First-principles data

compound	symmetry	case	expt.	method	remark	magnetic moment [μB/atom]
delafossite CuScO2	R-3m	-	-	PBEsol	-	0.28
ErLuV2O8	I-4, No. 82	-	-	PBEsol	-	0.25
Fe3GaSi2	P6/mmm, No. 191	-	-	PBEsol	-	0.00
cubic BaFeO3	-	-1.2% biaxial strain in the (111) plane	unstrained BaFeO3 (cubic perovskite, Pm-3m): saturation moment per atom = 0.7 μB (powder, in a saturating field, magnetisation)	r2SCAN+SOC	-	0.80
V2Se5	P21/m	-	-	rVV10	-	0.17
rutile vanadium dioxide	P42/mnm, No. 136	-	-	LDA	-	0.19
γ′-trinickel aluminide	-	-	saturation moment per atom = 0.0575 μB (L12)	LDA	doubtful: the smearing may have much effect on the result	0.00
hcp nickel	P63/mmc, No. 194	+1.5% shear strain between [1-100] and [11-20]	unstrained Ni (Fm-3m): saturation moment per atom = 0.6 μB (bulk value)	HSE12	-	0.98
L12 CrPd3	-	-1.5% uniaxial strain along [001], other dimensions held	-	r2SCAN	-	0.00
LuTi2Mn3	P4/mmm	-	-	r2SCAN+SOC	doubtful	0.78
MoMn2Al	Fm-3m, No. 225	-3% biaxial strain in the (001) plane	-	PBEsol+SOC	-	0.27
BaMn2Pb2	Fmmm, No. 69	-	-	r2SCAN	-	1.63
Ni2PtCo	P4/mmm, No. 123	-	-	PBEsol	-	0.91
Fe3Mo3Ge2	R32, No. 155	-	-	r2SCAN+rVV10	-	0.88
Ge2MnSe4	R-3m, No. 166	at 3 GPa	-	LDA	-	0.38
Mn4HgSTe4	R3m, No. 160	on the lattice of Mg4HgSTe4	-	HSE06	-	2.00
Mn2CoAl	F-43m, No. 216	-0.5% uniaxial strain along [001]	unstrained Mn2CoAl (F-43m): saturation moment per atom = 0.515 μB (polycrystal, 5 K, SQUID VSM magnetisation)	HLE17	-	2.07
SnVAsO6	P312, No. 149	-	-	r2SCAN	not the ground state	0.22
MnCoNi4	Pmm2, No. 25	at 20 GPa	-	vdW-DF2	-	0.84
tau-MnAl	P4/mmm	+1% uniaxial strain along [100], other dimensions held	-	r2SCAN	-	1.36
VSTe	P-6m2	-	-	LDA (VWN)	-	0.18
GdTeCl	P4/nmm, No. 129	-	-	rMS-RPBEl	-	2.33
TiIrCoAl	F-43m, No. 216	-	-	MN12-SX	-	0.25
FeCoGa2	C2/m, No. 12	-	-	PBEsol	-	0.07